First-principles data

Ga2 Se4 Zn1 (space group P-42m) / evGW0@r2SCAN / computed minimum direct band gap 2.521 eV [experiment: Ga2 Se4 Zn1 (defective stannite, I-42m): band gap 2.32 eV (single crystal, 298 K, optical absorption)]
AgTeF6 (space group Fm-3m), +2.4% biaxial strain in the (111) plane / r²SCAN (remark: without LO-TO splitting) / highest phonon wavenumber at q = 0 (without LO–TO splitting) 459 cm^-1